Calculated properties

TaNb2VO10 [Pm], +1.2% uniaxial strain along [010] by GGA-PBE → calculated E_g 1.41 eV
AsLi2PZn2 [R3m], +1.2% biaxial strain in the (0001) plane by HSE06@PBE → calculated E_g 1.62 eV
GaAlO3 [R3c] by GW (G₀W₀@PBE) → calculated E_g 6.16 eV; vs lab value: GaAlO3 (alloy, R-3c): band gap 6.45 eV (film, XPS energy-loss onset)
B3InSb4 [Pm] by revPBE → calculated E_g 0.00 eV
As6Ta5 [P63/mcm] by revPBE → calculated E_g 0.00 eV
Sn2GeSiO8 [I-4], -0.8% biaxial strain in the (110) plane by revTPSS → calculated E_g 1.85 eV
GeBi3SbTe7 [P3m1], -1.5% biaxial strain in the (0001) plane by rVV10 → calculated E_g 0.41 eV
sulvanite Cu3NbTe4 [P-43m] by GGA-PBEsol → calculated E_g 0.88 eV